{"formula": "Sc₂SbFeO₆", "sg": "Cm", "xc": "PET-OMat-S (machine-learned potential)", "bulk modulus B_0 [GPa]": 54}
{"formula": "ferroelectric LiTaO3", "sg": "R3c", "measured": "bulk modulus = 124.6 GPa (single crystal, 298 K, constant E, Reuss value from measured single-crystal elastic constants)", "xc": "r²SCAN", "bulk modulus B_0 [GPa]": 134}
{"formula": "Mn₃Ag₂Zn₅", "sg": "P4/mmm", "xc": "MACE-MPA-0 (machine-learned potential)", "bulk modulus B_0 [GPa]": 91}
{"formula": "HfPtS4", "sg": "P3m1", "xc": "PET-OMat-S+D3(BJ) (machine-learned potential)", "bulk modulus B_0 [GPa]": 45}
{"formula": "MnSi2", "sg": "I4/mmm", "xc": "GGA-PBE", "bulk modulus B_0 [GPa]": 188}
{"formula": "Co₃Pd", "sg": "P-3m1", "xc": "PET-OMat-S (machine-learned potential)", "bulk modulus B_0 [GPa]": 177}
{"formula": "Zr₂CTe", "sg": "P6₃/mmc", "xc": "SevenNet-0 (machine-learned potential)", "bulk modulus B_0 [GPa]": 125}
{"formula": "Sc₂GaN₃", "sg": "P-3m1", "case": "lattice fixed to that of Sc₂InN₃", "xc": "SevenNet-l3i5 (machine-learned potential)", "bulk modulus B_0 [GPa]": 140}
{"formula": "C40 TaSi₂", "sg": "P6₂22", "measured": "bulk modulus = 192.5 GPa (295 K, resonant ultrasound spectroscopy)", "xc": "r²SCAN+rVV10", "bulk modulus B_0 [GPa]": 199}
{"formula": "ZrTiAs2", "sg": "P-6m2", "case": "P-6m2 order with 9% unlike pairs", "xc": "PET-OMat-S (machine-learned potential)", "bulk modulus B_0 [GPa]": 117}
{"formula": "Ni", "sg": "Fm-3m", "measured": "bulk modulus = 186 GPa (fcc)", "xc": "optB86b-vdW", "bulk modulus B_0 [GPa]": 211}
{"formula": "AgAlSi₂N₄", "sg": "I-4", "xc": "PET-OMAD-S+D3(BJ) (machine-learned potential)", "bulk modulus B_0 [GPa]": 221}
{"formula": "HfMoCN", "sg": "R3m", "xc": "MACE-MPA-0 (machine-learned potential)", "bulk modulus B_0 [GPa]": 242}
{"formula": "L12 Pd3Sn", "sg": "Pm-3m", "xc": "PET-OMAD-S (machine-learned potential)", "bulk modulus B_0 [GPa]": 169}
{"formula": "HfTi₂NiSi₄", "sg": "Pm", "xc": "PET-OMat-S (machine-learned potential)", "bulk modulus B_0 [GPa]": 135}
{"formula": "face-centered cubic Rh", "measured": "bulk modulus = 270.4 GPa (measurement temperature between 1 and 300 K)", "xc": "r²SCAN+rVV10", "bulk modulus B_0 [GPa]": 291}
{"formula": "Cd₃S₂Te", "sg": "P3m1", "xc": "PET-OMat-S (machine-learned potential)", "bulk modulus B_0 [GPa]": 45}
{"formula": "NaLaRu₂O₆", "sg": "P4/mmm", "xc": "MACE-MPA-0 (machine-learned potential)", "bulk modulus B_0 [GPa]": 172}
{"formula": "InScAl₂N₄", "sg": "Pm", "xc": "PET-OMat-S (machine-learned potential)", "bulk modulus B_0 [GPa]": 153}
{"formula": "alpha-GeTe", "sg": "R3m", "measured": "bulk modulus = 36.7 GPa (resonant ultrasound spectroscopy at room temperature)", "xc": "GGA-PBEsol", "bulk modulus B_0 [GPa]": 41}
{"formula": "Co₂RuAl", "sg": "Fm-3m", "xc": "PET-OMat-S (machine-learned potential)", "bulk modulus B_0 [GPa]": 186}
{"formula": "Ti2Sn3O10", "sg": "P-421m", "xc": "rigid-ion Morse (force field)", "bulk modulus B_0 [GPa]": 215}
{"formula": "HgZnS2", "sg": "P3m1", "xc": "PBE+D3(BJ)", "bulk modulus B_0 [GPa]": 63}
{"formula": "CoPd₂Ni", "sg": "Cm", "xc": "SevenNet-l3i5 (machine-learned potential)", "bulk modulus B_0 [GPa]": 182}